Calculated properties

Within PBE+U, tetragonal Pb2CuTeO6 [I4/m] ((001) in-plane biaxial strain of -1%) is found to have a mean electron effective mass of 1.69 m_e. monoclinic Ga5AlP6 [Cm] (+4.5% biaxial (001) strain at constant perpendicular cell length) was studied in DFT (PBEsol), where its mean distance to the nearest neighbour equals 2.405 Å, its shortest distance from Ga to its first shell of neighbours equals 2.389 Å and its longest distance from Ga to its first shell of neighbours equals 2.448 Å. Within DFT (PBEsol), monoclinic BaSnN2C2S2Cl2 [Pm] (+1.6% biaxial (001) strain at constant perpendicular cell length) is found to have an energy relative to the unstrained cell of 1.967 meV/atom and a mean in-plane stress, positive in tension of 1.025 GPa. A freestanding sheet of BiSbSe3 was studied in rev-vdW-DF2 (remark: without LO-TO splitting), where its highest zone-center phonon frequency equals 195 cm-1. TaWCN [Pmm2] was studied in DFT (PBE), where its density of states within about 0.2 eV of the Fermi level equals 0.082 states/eV per atom. SnSi3Ge4 [I-42m] was studied in PET-MAD-S 1.6 (machine-learned potential), where its formation energy equals 0.0 eV/atom. Within SevenNet-l3i5 (machine-learned potential), hexagonal Sr2Sc2CAs2 [P-6m2] is found to have a shear modulus (Hill average) of 20.78 GPa, a Young's modulus (Hill average) of 56.07 GPa, an elastic constant C11 of 85.60 GPa, an elastic constant C12 of 60.80 GPa, an elastic constant C13 of 34.43 GPa and an elastic constant C33 of 128.7 GPa. Within DFT-LDA, cubic RuSi2 [Fm-3m] (same cell size and shape as CoSi2) is found to have a mean distance to the nearest neighbour of 2.289 Å and a mean distance from the Ru site to its 8 nearest neighbours of 2.289 Å. Within PET-OMat-S (machine-learned potential), orthorhombic MgCuF4 [Cmmm] (remark: without LO-TO splitting) is found to have a highest zone-center phonon frequency of 501 cm-1. tetragonal Mn5Co4Pd [P4/mmm] was studied in PET-OMat-S (machine-learned potential), where its volume equals 12 Å³/atom. SbTaSe4 [Cmmm] was studied in DFT (PBEsol), where its volume equals 26 Å³/atom. HfTaC2 [P-4m2] (-1% biaxial strain in the (100) plane) was studied in DFT (PBEsol), where its density of states within about 0.2 eV of the Fermi level equals 0.327 states/eV per atom, its mean Fermi velocity equals 6.042 10⁵ m/s, its energy relative to the unstrained cell equals 2.876 meV/atom and its mean in-plane stress, positive in tension equals -3.079 GPa. Within DFT (PBEsol), orthorhombic In3AsSb2 [Imm2] ([100] axis strained uniaxially by -1.5%) is found to have an energy relative to the unstrained cell of 1.460 meV/atom and a uniaxial stress, positive in tension of -0.939 GPa. monoclinic Hf2Ti2Si3Ge [Pm] was studied in PET-MAD-S 1.6 (machine-learned potential), where its formation energy equals -0.8 eV/atom. trigonal AlSc2Ga3N6 [P3m1] ([0001] axis strained uniaxially by +1%) was studied in DFT (PBEsol), where its hole mass (harmonic mean over directions) equals 0.676 m_e, its energy relative to the unstrained cell equals 1.318 meV/atom and its uniaxial stress, positive in tension equals 4.470 GPa. rhombohedral SnPbSi6 [R3m] was studied in GFN1-xTB (tight binding), where its lowest optical phonon at the zone centre (negative if imaginary) equals 26.17 cm⁻¹. Fe2CoCu [P2/m] (+3.6% biaxial strain in the (001) plane) was studied in DFT (PBE), where its volume equals 12 Å³/atom. trigonal In2AsSb [P3m1] was studied in r2SCAN meta-GGA, where its lattice constant a equals 4.481 Å, its lattice constant c equals 21.97 Å, its density equals 5.560 g/cm³ and its mean distance to the nearest neighbour equals 2.705 Å. monoclinic Zr2Ta2WRe [C2/m] was studied in r2SCAN meta-GGA, where its formation energy equals -0.2 eV/atom. Within HSE06@PBE, cubic TlAlO2 [Fd-3m] is found to have a calculated smallest direct gap of 3.807 eV. In the lab, unstrained CdS (greenockite, P63mc) shows a band gap of 2.4 eV. Within r2SCAN meta-GGA, CdS [P3m1] (+1.5% biaxial strain in the (0001) plane) is found to have a calculated band gap of 1.4 eV. Experimentally, MoSO6 (C2/c) at ambient pressure has a volume of 14.02 Å³/atom (diffraction). Within DFT-LDA, MoSO6 [Pmn21] (at 1.5 GPa) is found to have a volume of 12 Å³/atom. rhombohedral hafnium germanate [R-3m] was studied in MACE-MPA-0 (machine-learned potential), where its elastic constant C44 equals 179.9 GPa, its Poisson's ratio (Hill average) equals 0.338, its longitudinal speed of sound in a polycrystal equals 6.138 km/s, its transverse speed of sound in a polycrystal equals 3.039 km/s and its elastic Debye temperature equals 469.7 K. Experimentally, Sn (Fd-3m) has a C11 of 69 GPa (semiconducting form), a C12 of 29.3 GPa (gray tin) and a C44 of 36.2 GPa (inelastic neutron scattering). Experimentally, Sn (I41/amd) has a Young's modulus of 45 GPa (293 K). Experimentally, Sn (tetragonal, I41/amd) has a shear modulus of 18.4 GPa. α-tin was studied in DFT-LDA, where its density of states within about 0.2 eV of the Fermi level equals 0.064 states/eV per atom, its shear modulus (Hill average) equals 23.26 GPa, its Young's modulus (Hill average) equals 59.55 GPa, its elastic constant C11 equals 66.95 GPa, its elastic constant C12 equals 34.25 GPa and its elastic constant C44 equals 29.45 GPa. trigonal cadmium metaarsenate [P-31m] ((0001) in-plane biaxial strain of +1.5%) was studied in DFT (PBEsol) (remark: without LO-TO splitting), where its highest zone-center phonon frequency equals 711 cm-1. Experiment gives Mg0.5Zn0.5O (alloy) a band gap of 4.5 eV (film). Within DFT-LDA, MgZnO2 [R-3m] is found to have a calculated band gap of 2.9 eV. Measurements on Nb2O5 (phase not stated) find a density of 4.47 g/cm³. Within r2SCAN meta-GGA, orthorhombic niobium pentoxide [Pmmn] is found to have a density of 4.495 g/cm³, a lattice constant a of 3.823 Å, a lattice constant b of 12.92 Å, a lattice constant c of 3.977 Å and a mean distance from the Nb site to its 6 nearest neighbours of 2.011 Å. cubic In3AlP4 [I-43m] was studied in DFT-LDA, where its formation energy equals 0.1 eV/atom. In the lab, GaP (P63mc) shows a band gap of 2.19 eV (nanostructure, film, 10 K, photoluminescence excitation). Within DFT (PBEsol), wurtzite GaP [P63mc] (+0.75% biaxial strain in the (0001) plane) is found to have a calculated smallest direct gap of 1.164 eV. tetragonal molybdenum monoarsenide [I41md] was studied in r2SCAN meta-GGA (remark: without LO-TO splitting), where its highest zone-center phonon frequency equals 286 cm-1. Within DFT (PBE), ScBAlN3 [P3m1] (remark: doubtful) is found to have a hole mass (harmonic mean over directions) of 0.720 m_e. Within RPBE, a sheet of BP is found to have an ionization energy of 5.1 eV.